Simulation summary

compound, space group, system, method, remark, result, observed
Y3Co2Sn3, #12, -, MACE-MPA-0 (machine-learned potential), -, Hill-averaged shear modulus GH 31.65 GPa; Hill-averaged Young's modulus 82.90 GPa; VRH Poisson's ratio 0.309; aggregate compressional wave velocity VP 4.092 km/s; aggregate shear-wave velocity VS 2.149 km/s; Debye temperature (elastic) 253.7 K, -
La3Rh2CdGa2, #38, -, HSE06, -, formation energy -0.73 eV per atom, -
Sc2TiZnN, #123, -, PET-OMat-S (machine-learned potential), -, formation energy -0.95 eV per atom, -
MgIrSn2, #63, +3% uniaxial strain along [001], MS-PBEl, -, theoretical band gap 0.00 eV, -
Ni3Al5, #12, -, PET-OMat-S (machine-learned potential), -, bulk elastic modulus 111 GPa, -
Y2CuAgSe4, #6, -, MS2, -, theoretical band gap 1.48 eV, -
In2Au4BiSb, Amm2, -, PBEsol, -, mean atomic volume 21.7 Å³ per atom, -
ScTiRu6B, #131, -, PBEsol, -, formation energy -0.26 eV per atom, -
C8H7BrO2Ru, #2, -, r2SCAN+rVV10, doubtful, direction-averaged hole mass mh (harmonic mean) 6.799 m_e, -
CsUO3Br, #11, "+3% uniaxial strain along [010], other dimensions held", r2SCAN, -, ΔE vs. the undeformed cell 5.693 meV/atom; tension-positive uniaxial stress 2.389 GPa, -
TiTaFeCo, #216, -3% biaxial strain in the (001) plane, EAM (force field), -, mean atomic volume 13.9 Å³ per atom, -
Ta2Se3, #11, "+1.5% biaxial strain in the (100) plane, other dimensions held", HSE06, -, theoretical band gap 0.00 eV, -
Mn2PdIn, #216, -, PBEsol, -, total magnetic moment per atom 0.11 μ_B/atom, "saturation moment per atom 0.115 μB (polycrystal, 2 K, SQUID magnetometry)"
Ce4CuIn3, #123, -, r2SCAN, -, density ρ 8.172 g/cm3; average distance from each atom to its closest neighbor 3.168 angstrom; cell parameter a 3.258 angstrom; unit-cell parameter c 18.54 angstrom; mean radius of the first coordination shell around the cerium site 3.292 angstrom, -
PdCu15, P-6m2, -, r2SCAN, -, density ρ 9.382 g/cm3; average distance from each atom to its closest neighbor 2.527 angstrom; cell parameter a 5.095 angstrom; unit-cell parameter c 8.343 angstrom; mean distance d_avg of the 12 nearest atoms from the Pd site 2.571 angstrom, -
NiCu5, #65, at 5 GPa, EAM (force field), -, mean atomic volume 11.3 Å³ per atom, -